Computed values

## AuBe (Pm-3m, No. 221)
DFT (PBE) results
density of states within about 0.2 eV of the Fermi level: 0.238 states/eV per atom
mean Fermi velocity: 13.09 10⁵ m/s

## PbSnSe2 (R-3m)
DFT (PBEsol) results
volume: 27.4 Å³/atom

## AsLi3 (P6_3/mmc, No. 194), constrained to the Li3P lattice
PBE+D3(BJ) results
mean electron mass: 0.26 m_e

## C2CrTi (R-3m, No. 166)
PET-OMat-S (machine-learned potential) results
remark: without LO-TO splitting
top optical phonon: 690 cm-1

## Hf2N4NbZr (I-4m2, No. 119)
DFT (PBEsol) results
volume: 11.3 Å³/atom

## C3TaZr2 (P-3m1, No. 164)
PBEsol+SOC results
remark: doubtful: it includes the strain energy of another functional's geometry
energy of formation: -0.87 eV/atom

## Cl3Cs2Rb (P-3m1, No. 164)
PET-OMAD-S (machine-learned potential) results
shear modulus (Hill average): 10.21 GPa
Young's modulus (Hill average): 25.86 GPa
highest zone-centre vibration of the computed cell: 120.0 cm⁻¹
energy of mixing from CsCl and RbCl in the Pm-3m structure: 6.411 meV/atom
Poisson's ratio (Hill average): 0.266
longitudinal speed of sound in a polycrystal: 2.858 km/s

## AlCu2Li (Fm-3m, No. 225)
DFT-LDA results
remark: without LO-TO splitting
top optical phonon: 446 cm-1

## zinc-blende BP (F-43m), +0.8% uniaxial strain along [001]
PET-MAD-S 1.6+D3(BJ) (machine-learned potential) results
energy relative to the unstrained cell: 0.725 meV/atom
uniaxial stress, positive in tension: 2.466 GPa

## Cu2MoTi (Pmmm, No. 47)
DFT (PBEsol) results
density of states within about 0.2 eV of the Fermi level: 0.978 states/eV per atom
mean Fermi velocity: 3.667 10⁵ m/s
shear modulus (Hill average): 60.81 GPa
Young's modulus (Hill average): 164.1 GPa
Drude plasma energy (mean over directions): 6.201 eV
resistivity times mean free path, ρλ (mean over directions): 6.103 10⁻¹⁶ Ω m²

## PtS (P42/mmc), at 7.5 GPa
DFT (PBEsol) results
change in volume: -4.783 %

## AlCTi3 (Pm-3m, No. 221)
DFT (PBEsol) results
bulk modulus: 163 GPa
observed: bulk modulus 140.4 GPa (powder)

## anti-CdI2-type Ti2O (P-3m1)
CHGNet 0.3.0 (machine-learned potential) results
volume: 12.5 Å³/atom

## AlMo3 (P4/mmm, No. 123)
r2SCAN meta-GGA results
calculated band gap: 0.00 eV
observed: AlMo3 (A15, Pm-3n): band gap 0 eV (a metal, no gap)

## Ge3Si (P3m1, No. 156), -1.5% (0001) biaxial strain
r2SCAN meta-GGA results
energy relative to the unstrained cell: 6.854 meV/atom
mean in-plane stress, positive in tension: -3.263 GPa

## body-centered cubic Ta
DFT (PBEsol) results
elastic constant C44: 77.14 GPa
Poisson's ratio (Hill average): 0.349
longitudinal speed of sound in a polycrystal: 4.225 km/s
transverse speed of sound in a polycrystal: 2.036 km/s
elastic Debye temperature: 261.4 K
observed: C44 82.5 GPa (single crystal), Poisson's ratio 0.342 (bcc), longitudinal speed of sound 4.1 km/s (polycrystal, 293 K), transverse speed of sound 2.039 km/s (300 K, Hill average of single-crystal elastic constants), Debye temperature 240 K (compiled low-temperature limit)

## zinc-blende GeSi (F-43m, No. 216), +0.5% (001) biaxial strain
GLLB-SC results
mean electron mass: 0.28 m_e

## rock-salt MgS
MS2 results
calculated smallest direct gap: 4.682 eV

## AsB2N (P-4m2, No. 115), -3% uniaxial strain parallel to [110]
revPBE results
calculated band gap: 0.00 eV

## α-AlNaO2
PBE0@PBE results
calculated band gap: 7.45 eV

## Nb3Sb (Pm-3n)
DFT (PBEsol) results
remark: doubtful
phonon-limited resistivity at 300 K: 62.9 μΩ cm
observed: resistivity 72 μΩ cm (single crystal, 300 K, four-probe ac)

## marcasite-type FeSe2 (Pnnm, No. 58), -1% uniaxial strain parallel to [001]
DFT (PBEsol) results
lattice constant a: 4.744 Å
lattice constant b: 5.699 Å
lattice constant c: 3.513 Å
density: 7.474 g/cm³
mean distance to the nearest neighbour: 2.331 Å
shortest distance from Se to its first shell of neighbours: 2.331 Å
observed: FeSe2 (Pnnm): a = 4.801, b = 5.787, c = 3.586 Å (single crystal, on the paper's own axes); unstrained FeSe2 (Pnnm): density 7.134 g/cm³ (300 K)

## C2NbZr (P-3m1, No. 164)
r2SCAN meta-GGA results
energy of formation: -0.42 eV/atom

## ZB InP, at 2 GPa
HSE06 hybrid DFT results
calculated band gap: 1.66 eV
observed: InP (F-43m) at ambient pressure: band gap 1.35 eV (300 K)